DFT results

| compound | space group | system | functional | remark | CBM depth below vacuum [eV] | expt. |
|---|---|---|---|---|---|---|
| monoclinic Ga2 Ge2 O7 (001) | #15 | 4.6 Å thick film | SCAN | - | 4.11 | - |
| zinc-blende GaP (110) | - | 7.7 Å thick film | MS2 | - | 4.19 | electron affinity = 3.74 eV ((110) face, photoemission ionisation energy less the band gap) |
| rhombohedral ordered Cd₀.₅Hg₀.₅S (112̄0) | #160 | 4.1 Å thick film | PBEsol | - | 4.13 | - |
| rhombohedral N2 Si1 Zn1 (112̄0) | #160 | 6.1 Å thick film | PBEsol | - | 4.25 | - |
| anatase-type ZrO2 | I41/amd | (001) surface, 10.8 Å film | HSE06@PBE | - | 2.05 | ZrO2 (phase not stated): electron affinity = 2.4 eV |
| ZB GaAs (110) | - | 12.1 Å thick film | WC | - | 3.89 | electron affinity = 4.07 eV (single crystal, (110) face, photoelectric threshold minus gap) |
| CoNbO4 | C2/m | (110) surface, 3.6 Å film | PBEsol | - | 5.47 | - |
| 3R-MoSe₂ | #160 | 2D slab, 1-layer | r2SCAN+rVV10 | - | 4.01 | - |
| tetragonal Cl2 Mg1 Na4 Te2 (100) | #139 | 5.9 Å thick film | r2SCAN | - | 2.22 | - |
| ZrTiS4 | P21/m | (010) surface, 3.7 Å film | PBEsol | - | 4.80 | - |
| W2MoS4Se2 | - | neutral S vacancy (site 2 of 4) in a sheet, 27-atom cell | PBEsol | doubtful | 4.54 | - |
| gray tin (Sn) | - | (311)-oriented surface, H-terminated 12.0 Å slab | PBE+D3 | - | 4.47 | - |
| rhombohedral ordered Mg₀.₅Hg₀.₅Se (112̄0) | #160 | 8.6 Å thick film | HSE06@PBE | - | 4.19 | - |
| Mg1 O1 | - | film with its surfaces parallel to the (110) planes, ~12 Å thick, outermost Mg replaced by Zn | HSE06@PBE | - | 4.20 | - |
| GeSi3 | R3m | (11-20) surface, 7.8 Å film, hydrogen-capped | MS2 | - | 3.37 | - |
| AlN | F-43m | (110) surface, 6.2 Å film | PBEsol | - | 3.30 | AlN (wurtzite, P63mc): electron affinity = 1.9 eV (298 K) |
| tetragonal ordered Ge₀.₅Si₀.₅O₂ (100) | #113 | 4.3 Å thick film | HSE06@PBE | - | 5.02 | - |
| cristobalite-like GeSe2 | I-42d | (110) surface, 10.2 Å film | PBEsol | - | 4.69 | - |
| orthorhombic O5 Ta2 (010) | #65 | 13.0 Å thick film | PBEsol | - | 4.72 | O5 Ta2 (phase not stated): electron affinity = 3.3 eV |
| 3R-MoS2 | R3m | sheet, 3 layers | rSCAN | doubtful | 4.59 | MoS2 (P63/mmc): electron affinity = 4 eV |
| cubic BAs (110) | #216 | 15.2 Å thick film | PBE | - | 4.72 | - |
| trigonal F6 K2 Pt1 (101̄0) | #164 | 5.1 Å thick film | PBE | - | 3.15 | - |
| tetragonal ordered Sr₀.₅Ca₀.₅Te (110) | #123 | 12.9 Å thick film | HSE06@PBE | - | 2.36 | - |
| rhombohedral Br2 Ni1 | #166 | 2D slab, number of layers: 3 | rVV10 | - | 5.45 | - |